First-principles data

| crystal | space group | system | method | remark | result | measured |
|---|---|---|---|---|---|---|
| NaMnF$_4$ | P2$_1$/c | AFM stacking of FM (001) layers | PBE | - | lattice constant a 5.849 Å; lattice constant b 4.981 Å; lattice constant c 5.943 Å; density 3.118 g/cm³; mean distance to the nearest neighbour 1.937 Å | NaMnF4 (P21/c): a = 5.736, b = 4.892, c = 5.748 Å (single crystal, single-crystal X-ray diffraction, on the paper's own axes) |
| Pb$_2$ZrGeN$_4$ | Cm | - | PBE | - | calculated band gap 1.77 eV | - |
| ordered CdSe$_{0.5}$Te$_{0.5}$ | R3m | (0001) in-plane biaxial strain of +1% | PET-MAD-S 1.6+D3(BJ) (machine-learned potential) | - | lowest optical phonon at the zone centre (negative if imaginary) 26.32 cm⁻¹ | - |
| Sr4MgZr3O10 | I-4m2 | on the lattice of Sr4MgTi3O10 | PBEsol | doubtful: the average over energy may be far from the value at the Fermi level itself, and can even change the other way | density of states within about 0.4 eV of the Fermi level 0.251 states/eV per atom | - |